DFT results

crystal	space group	measured	theory	result
V6O13	C2	V6O13 (C2/m): density 3.92 g/cm³	HSE06	calculated smallest direct gap 2.11 eV; density ρ 3.92 g/cm3; ΔE vs. competing phases 16 meV/atom
KNaS2O7	P-1	-	HSE06	calculated smallest direct gap 7.70 eV
MgGeB2O6	R-3	-	HSE06	calculated smallest direct gap 6.75 eV; calculated electronic band gap Eg with SOC included 6.59 eV
wurtzite AlN	-	band gap 6.0 eV (hexagonal), density 3.3 g/cm³ (ceramic, AlN > 97%)	HSE06	calculated smallest direct gap 5.62 eV; density ρ 3.28 g/cm3
Ca2ZrF8	I-42m	-	HSE06	calculated smallest direct gap 8.90 eV
POClF2	Pnma	-	HSE06+D3	calculated smallest direct gap 7.48 eV; density ρ 2.18 g/cm3; ΔE vs. competing phases 10 meV/atom
Sc2OSe2	Pnma	-	HSE06	calculated smallest direct gap 2.11 eV
V3CaO7	Pnma	-	HSE06	calculated smallest direct gap 3.95 eV
KPF6	Fm-3m	-	HSE06	calculated smallest direct gap 9.52 eV
Zn2GeSiP4	I-4	-	HSE06	calculated smallest direct gap 2.07 eV; calculated electronic band gap Eg with SOC included 1.87 eV
TiHfO4	P21212	TiHfO4 (Pbcn): density 7.21 g/cm³	HSE06	calculated smallest direct gap 4.38 eV; density ρ 7.19 g/cm3; ΔE vs. competing phases 56 meV/atom
TlAsO2	Pbcm	-	HSE06	calculated smallest direct gap 3.47 eV
CaTeO4	Pbcn	-	HSE06	calculated smallest direct gap 4.35 eV
C7H4OClF	P21/c	-	HSE06+D3	calculated smallest direct gap 4.35 eV; density ρ 1.58 g/cm3; ΔE vs. competing phases 281 meV/atom
cubic ZrBaO3	-	smallest direct gap 5.3 eV (cubic perovskite, Γ-Γ)	HSE06	calculated smallest direct gap 4.97 eV
Ag2HgGeSe4	I-4	-	HSE06	calculated smallest direct gap 0.81 eV; calculated electronic band gap Eg with SOC included 0.71 eV
GeSe	Cmcm	GeSe (Pnma): smallest direct gap 1.15 eV (single crystal, room-temperature absorption), band gap 1.08 eV (indirect)	HSE06	calculated smallest direct gap 1.13 eV; calculated electronic band gap Eg with SOC included 0.77 eV
InSr3P3	Pnma	-	HSE06	calculated smallest direct gap 1.47 eV
fluoborite (Mg3BO3F3)	-	-	HSE06	calculated smallest direct gap 7.66 eV
Pt2BaP3	P21/c	-	HSE06	calculated smallest direct gap 0.87 eV; calculated electronic band gap Eg with SOC included 0.46 eV
InZnSbSe	R3m	-	HSE06	calculated smallest direct gap 0.20 eV; calculated electronic band gap Eg with SOC included 0.00 eV
AlTeI	Pnnm	-	HSE06	calculated smallest direct gap 3.10 eV
Fe6Sr4O13	Iba2	-	HSE06	calculated smallest direct gap 2.55 eV; density ρ 5.10 g/cm3
Al2TeS2	Cc	-	HSE06	calculated smallest direct gap 2.28 eV
V2Ba3O7	I4/mmm	-	HSE06	calculated smallest direct gap 1.80 eV
Ga8O18B4	Cm	Ga8O18B4 (C2/m): band gap 4.46 eV (powder, hydrothermal synthesis)	HSE06	calculated smallest direct gap 4.84 eV
GaBe2CuSe4	I-42m	-	HSE06	calculated smallest direct gap 2.82 eV
Mg2BaO3	Cmc21	-	HSE06	calculated smallest direct gap 5.18 eV; calculated electronic band gap Eg with SOC included 5.06 eV
LiTlHPO3	C2	density 4.91 g/cm³ (monoclinic, single crystal)	HSE06+D3	calculated smallest direct gap 5.28 eV; density ρ 5.14 g/cm3; ΔE vs. competing phases 49 meV/atom
Ba5As2O2	Ima2	-	HSE06	calculated smallest direct gap 1.83 eV
Zn2TeSe	R3m	ZnSe0.5Te0.5 (alloy, F-43m): band gap 2.3 eV, band gap 2.12 eV	HSE06	calculated smallest direct gap 1.55 eV; calculated electronic band gap Eg with SOC included 1.26 eV
ZrMgN2	R-3m	-	r2SCAN	calculated smallest direct gap 2.48 eV